Simulation summary

fluorite-type SrF2; r2SCAN0; computed minimum direct energy gap 10.32 eV
MoNa2O4 [Fd-3m]; vdW-DF2; computed minimum direct energy gap 4.12 eV [measured: optical gap 4.57 eV (absorption edge from [F(R)hv]^2 plot, UV-Vis diffuse reflectance)]
CdCl2-type CoCl2 [R-3m]; optB86b-vdW; computed minimum direct energy gap 0.20 eV [measured: optical gap 3.35 eV (single crystal, charge-transfer absorption edge)]
In2Na2GeSe6 [Cc]; HSE06 hybrid DFT; computed minimum direct energy gap 2.50 eV [measured: band gap 2.47 eV (monoclinic)]